Q: What does PBE+D3(BJ) give for neutral hydrogen in an interstitial position in Hf3Zr2Se10 [No. 164] (45-atom cell) (remark: doubtful)?
A: The net μ_spin per cell is 0.275 Bohr magnetons and the largest local spin magnetic moment μ_spin is 0.030 Bohr magnetons.

Task: estimate the r²SCAN result for HgMg5S4Se2 [No. 8].
Answer: ρ 3.458 g/cc, ⟨d_NN⟩ 2.483 Å, length of lattice vector a 21.36 Å, b-axis length 4.114 Å, unit-cell parameter c 6.650 Å and lattice parameter β (conventional cell) 90.15 °

Task: estimate the GGA-PBEsol result for a neutral vacancy on the arsenic sublattice (site 2 of 3) in In3Al2P2As3 [No. 8] (30-atom cell, from the pure elements) (remark: doubtful).
Answer: defect formation energy 3.53 eV

Q: What does GGA-PBEsol give for a neutral Sc-on-In antisite in Sc2Ni2In [P4/mbm] (30-atom cell, from the pure elements)?
A: The defect formation energy is 0.59 eV.

Q: What does r²SCAN+D3(BJ) give for a sheet of indium monotelluride [No. 160] (2 layers)?
A: The ionization energy is 5.26 eV.

Task: estimate the GGA-PBEsol result for Nb substituting for Zr in ZrO2 [Pca21] (25% Nb).
Answer: length of lattice vector a 5.223 Å, b-axis length 5.021 Å, unit-cell parameter c 5.049 Å, avg. dopant–NN distance (7 neighbors) 2.105 Å and relative variation of the volume per atom -1.800 %

Task: estimate the LDA result for the (110) facet of MnRhP4 [No. 10] (9.7 Å film).
Answer: E_vac − E_F 5.27 eV

Task: estimate the GGA-PBEsol result for zinc indium telluride [No. 5].
Answer: volume per atom 32.8 A^3/atom

Q: What does r²SCAN give for a lead atom occupying a gallium lattice site in Ag2Ga2TeSe3 [No. 42] (1 in 8)?
A: The substitutional energy is 1.05 eV.

Task: estimate the PBE+D3(BJ) result for a neutral W-on-Ta antisite in WTaS2Se2 [P3m1] (24-atom cell).
Answer: average DOS within approximately ±0.4 eV of the Fermi level 0.289 states/eV per atom

In the lab, LaNbO4 (monoclinic fergusonite, C2/c) shows a band gap of 4.35 eV (powder, UV-vis diffuse reflectance).
Q: What does PBE0@PBE give for tetragonal lanthanum niobate?
A: The calculated smallest direct gap is 6.954 eV.

Q: What does r²SCAN give for a sheet of Zr2Se3Te [No. 8] (1 layer) (remark: doubtful)?
A: The average DOS within approximately ±0.2 eV of the Fermi level is 0.080 states/eV per atom.

Q: What does SCAN give for neutral lithium in an interstitial position in Y2ScAlO6 [No. 187] (30-atom cell, from the pure elements) (remark: doubtful: it includes the strain energy of another functional's geometry)?
A: The defect formation energy is 1.43 eV.

Q: What does PET-OMat-S (machine-learned potential) give for the (110) facet of ZrPtGe [No. 216] (8.7 Å film)?
A: The specific surface energy is 1.76 J/m2.

Q: What does HSEsol give for a sheet of CrNbS4?
A: The calculated electronic band gap is 0.00 eV.

Q: What does RPBE give for TaMo [No. 65] (remark: doubtful: it includes the strain energy of another functional's geometry)?
A: The formation energy from the elements is -0.09 eV atom⁻¹.